Computed values

AlB5N6 [No. 156] (ε_[1-100] = +2%, uniaxial) was studied in GGA-PBE, where its cell volume per atom equals 7 A^3/atom.

Within HSE, Na4CuPdF8 [P-1] (+2.4% biaxial strain in the (001) plane, other dimensions held) is found to have a magnetic moment per atom of 0.1 Bohr magnetons per atom.

TlO4Cl [No. 216] (+2.25% (110) biaxial strain) was studied in SevenNet-l3i5 (machine-learned potential), where its elastic strain energy equals 1.154 meV/atom and its avg. in-plane stress (+ = tension) equals 0.404 GPa.

Within DFT-LDA, molybdenum vanadium sulfide (MoVS4) [No. 164] is found to have a DOS near EF (about ±0.4 eV) of 0.386 states/eV per atom, a spin polarisation in the vicinity of the Fermi level of -3.11 % and a highest spin magnetic moment among all atomic sites of 0.168 Bohr magnetons.

palladium platinum telluride (PdPtTe2) [No. 47] (ε_[001] = +1.5%, uniaxial) was studied in GGA-PBEsol, where its mean lateral strain ε_lat equals -0.900 %.

Within r²SCAN, Sc5YN6 [P4/mmm] (remark: without LO-TO splitting) is found to have a highest optical phonon frequency at Γ of 670 cm^-1.

AgAl7 [Pmmm] was studied in MACE-MPA-0 (machine-learned potential), where its Hill-averaged shear modulus GH equals 23.82 GPa and its VRH Young's modulus equals 65.12 GPa.

Within r²SCAN, gallium aluminum oxide (Ga3AlO6) [No. 146] (+0.8% (0001) biaxial strain) is found to have a harmonic mean of the directional hole effective masses of 1.606 mₑ, an elastic strain energy of 2.122 meV/atom and an avg. in-plane stress (+ = tension) of 4.298 GPa.

Within mBJ, strontium gallium tantalate (Sr2GaTaO6) [No. 87] (-1% (001) biaxial strain) is found to have an electron band mass of 1.68 mₑ.

6H-SiC [P63mc] (+1% biaxial strain in the (10-10) plane) was studied in PET-OMat-S (machine-learned potential), where its elastic strain energy equals 3.368 meV/atom and its avg. in-plane stress (+ = tension) equals 5.071 GPa.

Zr6Co7Sn16 [Fm-3m] was studied in GGA-PBE, where its magnetic moment per atom equals 0.1 Bohr magnetons per atom.

Nb3Rh [Pm-3n] (+1.6% biaxial strain in the (001) plane, other dimensions held) was studied in GGA-PBEsol, where its DOS near EF (about ±0.2 eV) equals 0.768 states/eV per atom, its elastic strain energy equals 12.02 meV/atom and its avg. in-plane stress (+ = tension) equals 7.894 GPa.

magnesium zinc selenide (MgZnSe2) [No. 160] was studied in HSE06@PBE, where its calculated energy gap equals 2.6 eV.

Experiment gives unstrained CdAl2S4 (I-4) a volume of 22.82 Å³/atom (diffraction). defect chalcopyrite cadmium thioaluminate [No. 82] (+2.4% (110) biaxial strain) was studied in r²SCAN, where its cell volume per atom equals 23 A^3/atom.

HgMgSeTe [No. 160] was studied in PET-MAD-S 1.6 (machine-learned potential) (remark: without LO-TO splitting), where its highest optical phonon frequency at Γ equals 249 cm^-1.

Within GGA-PBEsol, tantalum niobium phosphide (Ta4NbP5) [No. 187] (remark: without LO-TO splitting) is found to have a highest optical phonon frequency at Γ of 409 cm^-1.